MACE-MPA-0+D3(BJ) (machine-learned potential) run on cubic SrCaHfSnO6 [F-43m] finished: atomic volume = 13.5 Å^3/atom
MACE-MPA-0 (machine-learned potential) run on trigonal Mg3SeTe2 [P-3m1] finished: atomic volume = 24.6 Å^3/atom
DFT-PBEsol run on monoclinic HfTiO4 (hafnium titanate) [P21], -0.8% (001) biaxial strain finished: atomic volume = 10.4 Å^3/atom
DFT-PBEsol run on YAgOTe [R3m] finished: atomic volume = 20.1 Å^3/atom
DFT-PBE run on orthorhombic CrNbO4 (chromium niobate) [Cmmm] finished: atomic volume = 11.0 Å^3/atom
DFT (LDA) run on cubic ZnCdNi4O8 [F-43m] finished: atomic volume = 9.9 Å^3/atom
DFT-PBE run on cubic BaSrRu2O6 [Fm-3m] finished: atomic volume = 12.9 Å^3/atom
DFT-PBEsol run on spinel CdGa2O4 [Fd-3m] finished: atomic volume = 11.5 Å^3/atom
PET-MAD-S 1.6 (machine-learned potential) run on PtCu2 [P-3m1] finished: atomic volume = 13.0 Å^3/atom
DFT-PBEsol run on Ni2GaAs [Pmc21] finished: atomic volume = 13.2 Å^3/atom
DFT-PBE run on tetragonal Cr3Mn3Zn2C2 [P-4m2] finished: atomic volume = 11.6 Å^3/atom
BLYP run on 1:2 ordered perovskite barium magnesium niobate finished: atomic volume = 14.6 Å^3/atom; vs observed: volume 13.65 Å³/atom (diffraction)